- Ca2TiTcO6 (space group #14): r²SCAN max. atomic moment 1.59 μB, saturation magnetization 0.00 T, min(E_non-FM) − E_FM -61 meV per magnetic atom
- BaTcO3 (space group Pm-3m): r²SCAN max. atomic moment 1.50 μB, saturation magnetization 0.00 T, min(E_non-FM) − E_FM -412 meV per magnetic atom
- NiPd2Au2 (space group #12): r²SCAN max. atomic moment 1.08 μB, saturation magnetization 0.18 T, magnitude of the spin polarisation P at the Fermi energy 52 %, min(E_non-FM) − E_FM 9 meV per magnetic atom
- WFeSi (space group #40): r²SCAN max. atomic moment 1.57 μB, saturation magnetization 0.00 T, magnitude of the spin polarisation P at the Fermi energy 0.00 %, min(E_non-FM) − E_FM -8 meV per magnetic atom
- BaFe3AsO7 (space group #166): r²SCAN+U max. atomic moment 3.71 μB, saturation magnetization 0.00 T, min(E_non-FM) − E_FM -201 meV per magnetic atom
- YCoZn4 (space group #160): r²SCAN (remark: the magnetic order is undecided) max. atomic moment 0.49 μB, saturation magnetization 0.00 T, magnitude of the spin polarisation P at the Fermi energy 0.00 %, min(E_non-FM) − E_FM -0.8 meV per magnetic atom
- Cu3GaO3 (space group #1): r²SCAN max. atomic moment 0.60 μB, min(E_non-FM) − E_FM -41 meV per magnetic atom
- GeVO3 (space group R-3): r²SCAN+U max. atomic moment 2.17 μB, saturation magnetization 0.00 T, min(E_non-FM) − E_FM -224 meV per magnetic atom
- Zr3Co5Ni16 (space group #215): r²SCAN max. atomic moment 2.19 μB, saturation magnetization 0.60 T, magnitude of the spin polarisation P at the Fermi energy 66 %, min(E_non-FM) − E_FM 42 meV per magnetic atom
- MnRh3Sb4 (space group #194): r²SCAN+rVV10 max. atomic moment 3.92 μB, saturation magnetization 0.00 T, magnitude of the spin polarisation P at the Fermi energy 0.00 %, min(E_non-FM) − E_FM -27 meV per magnetic atom
- TiW2O7 (space group #2): HSE06+D3 (remark: the magnetic order is undecided) max. atomic moment 0.85 μB, saturation magnetization 0.21 T, min(E_non-FM) − E_FM 0.0 meV per magnetic atom
- BaY2Mg2C3 (space group #2): r²SCAN (remark: the magnetic order is undecided) max. atomic moment 0.04 μB, magnitude of the spin polarisation P at the Fermi energy 4 %
- VCu3P2 (space group #12): r²SCAN+rVV10 (remark: the magnetic order is undecided) max. atomic moment 0.49 μB, saturation magnetization 0.01 T, magnitude of the spin polarisation P at the Fermi energy 1 %, min(E_non-FM) − E_FM 0.0 meV per magnetic atom
- Cu3Mo2O10 (space group P21/c): r²SCAN+U (remark: the magnetic order is undecided) max. atomic moment 0.42 μB, saturation magnetization 0.06 T, min(E_non-FM) − E_FM 0.0 meV per magnetic atom
- CoInTeO5 (space group #143): r²SCAN+U+rVV10 (remark: the magnetic order is undecided) max. atomic moment 2.66 μB, saturation magnetization 0.00 T, min(E_non-FM) − E_FM -5 meV per magnetic atom
- Bi2FeTe5 (space group P-1): r²SCAN+rVV10 max. atomic moment 2.74 μB, saturation magnetization 0.01 T, magnitude of the spin polarisation P at the Fermi energy 16 %, min(E_non-FM) − E_FM -44 meV per magnetic atom
- Nb6VGe (space group #200): r²SCAN max. atomic moment 1.10 μB, saturation magnetization 0.06 T, magnitude of the spin polarisation P at the Fermi energy 22 %, min(E_non-FM) − E_FM 22 meV per magnetic atom
- RbNiMoO4F (space group #15): r²SCAN max. atomic moment 1.66 μB, saturation magnetization 0.00 T, min(E_non-FM) − E_FM -46.7 meV per magnetic atom
- Ti4O3N2 (space group #12): r²SCAN (remark: the magnetic order is undecided) max. atomic moment 0.27 μB, saturation magnetization 0.00 T, magnitude of the spin polarisation P at the Fermi energy 0.00 %, min(E_non-FM) − E_FM -1 meV per magnetic atom
- MnFe2 (space group #139): r²SCAN max. atomic moment 3.25 μB, saturation magnetization 0.00 T, magnitude of the spin polarisation P at the Fermi energy 0.00 %, min(E_non-FM) − E_FM -31 meV per magnetic atom
- Fe2TcO5 (space group #165): r²SCAN+U max. atomic moment 3.88 μB, saturation magnetization 0.00 T, min(E_non-FM) − E_FM -254 meV per magnetic atom
- Fe2PdAg (space group #51): r²SCAN (remark: the magnetic order is undecided) max. atomic moment 3.16 μB, saturation magnetization 1.19 T, magnitude of the spin polarisation P at the Fermi energy 43 %, min(E_non-FM) − E_FM 0.0 meV per magnetic atom
- Li2CuO2 (space group #12): r²SCAN+U max. atomic moment 0.66 μB, saturation magnetization 0.00 T, min(E_non-FM) − E_FM -5 meV per magnetic atom [experiment: Li2CuO2 (Immm): saturation moment per atom 0.198 μB (single crystal, in a saturating field, 1.45 K, pulsed-field magnetization to 60 T); Li2CuO2 (orthorhombic Immm): ordered moment 0.963 μB (single crystal, for Cu, 2 K, single-crystal neutron diffraction)]
- SrLaFeTiBN3 (space group #129): GGA-PBEsol (remark: the magnetic order is undecided) max. atomic moment 1.33 μB, saturation magnetization 0.12 T, magnitude of the spin polarisation P at the Fermi energy 28 %, min(E_non-FM) − E_FM 0.0 meV per magnetic atom
- NaCoC (space group #64): r²SCAN max. atomic moment 0.55 μB, saturation magnetization 0.00 T, magnitude of the spin polarisation P at the Fermi energy 0.00 %, min(E_non-FM) − E_FM -21.3 meV per magnetic atom
- K2Na2Tc2O3(PO4)2 (space group #155): HSE max. atomic moment 1.40 μB, saturation magnetization 0.00 T, min(E_non-FM) − E_FM -317 meV per magnetic atom
- Ta4Ni7Ir7Se2 (space group #71): r²SCAN+rVV10 (remark: the magnetic order is undecided) max. atomic moment 0.48 μB, saturation magnetization 0.05 T, magnitude of the spin polarisation P at the Fermi energy 3 %, min(E_non-FM) − E_FM 0.0 meV per magnetic atom
- Ti4In3B2 (space group #6): r²SCAN max. atomic moment 1.04 μB, saturation magnetization 0.00 T, magnitude of the spin polarisation P at the Fermi energy 0.00 %
- Ti3SiO6 (space group #2): r²SCAN+U max. atomic moment 0.99 μB, saturation magnetization 0.00 T, min(E_non-FM) − E_FM -26 meV per magnetic atom
- ScCr2As2 (space group #62): r²SCAN+rVV10 max. atomic moment 3.52 μB, saturation magnetization 0.00 T, magnitude of the spin polarisation P at the Fermi energy 0.00 %, min(E_non-FM) − E_FM -253 meV per magnetic atom
- La2TiWS6 (space group P4/mcc): r²SCAN+rVV10 max. atomic moment 1.27 μB, saturation magnetization 0.00 T, magnitude of the spin polarisation P at the Fermi energy 0.00 %
- ThMn2Al2 (space group I4/mmm): r²SCAN max. atomic moment 3.72 μB, saturation magnetization 0.00 T, magnitude of the spin polarisation P at the Fermi energy 0.00 %, min(E_non-FM) − E_FM -182 meV per magnetic atom